We ran PBE+D3 on Sb2SeSI2 [Pmc21] and found that its V/N is 33 Å3/atom. When antiperovskite Sr3PbO [Pm-3m] is calculated with MACE-MPA-0 (machine-learned potential), the V/N is 28 Å3/atom. In the lab, it shows a volume of 27.32 Å³/atom (diffraction). When ZrSiO4 [C2] is calculated with PET-OMat-S (machine-learned potential), the V/N is 17 Å3/atom. Measurements on ZrSiO4 (I41/amd) find a volume of 10.94 Å³/atom (diffraction). When B2 AlCo [Pm-3m] is calculated with MACE-MPA-0 (machine-learned potential), the V/N is 12 Å3/atom. When Al2NP [Pmn21] is calculated with PBEsol, the V/N is 15 Å3/atom. When ZrTi3O8 [Cmmm] is calculated with LDA, the V/N is 11 Å3/atom. When Sc2AlGaO6 [R3] is calculated with SevenNet-l3i5 (machine-learned potential), the V/N is 11 Å3/atom. When Ga2AlN2P [I-4m2] is calculated with PET-OMAD-S (machine-learned potential), the V/N is 14 Å3/atom. We ran rigid-ion Morse (force field) on GeSiO4 [P21/c] and found that its V/N is 9 Å3/atom. When rhombohedral Bi2Se3 is calculated with PET-MAD-S 1.6+D3(BJ) (machine-learned potential), the V/N is 29 Å3/atom. In the lab, it shows a volume of 28.38 Å³/atom (diffraction). When Ti4Al2CN [P-3m1] is calculated with SevenNet-l3i5 (machine-learned potential), the V/N is 14 Å3/atom. We ran r2SCAN on BAlN2 [P3m1] and found that its V/N is 8 Å3/atom. We ran PBE on 3R-LaCuO2 and found that its V/N is 18 Å3/atom. Measurements on LaCuO2 (R-3m) find a volume of 18.10 Å³/atom (diffraction). We ran LDA on SnSi [Pmma] and found that its V/N is 26 Å3/atom. When CoNi3Ag4Cu8 [P3m1] is calculated with r2SCAN, the V/N is 13 Å3/atom. We ran PBE on CsW2O6 [Fd-3m] and found that its V/N is 16 Å3/atom. When InCu3O2 [R-3m] is calculated with PBEsol, the V/N is 15 Å3/atom. When Ni2In-type MnCoGe is calculated with PBE, the V/N is 12 Å3/atom. When La2NiS4 [I4/mmm] is calculated with MACE-MPA-0 (machine-learned potential), the V/N is 23 Å3/atom. When Ni2CuSn [Ama2] is calculated with PBEsol, the V/N is 13 Å3/atom. Measurements on Ni2CuSn (Fm-3m) find a volume of 13.05 Å³/atom (diffraction). When Na4SeSO8 [F222] is calculated with MACE-MPA-0 (machine-learned potential), the V/N is 14 Å3/atom. When Co10Ag3Pd [Pm] is calculated with MACE-MPA-0 (machine-learned potential), the V/N is 13 Å3/atom. We ran RPBE on MoRu [Pm-3m] and found that its V/N is 15 Å3/atom. When ScTaO4 [P-1] is calculated with MACE-MPA-0 (machine-learned potential), the V/N is 11 Å3/atom.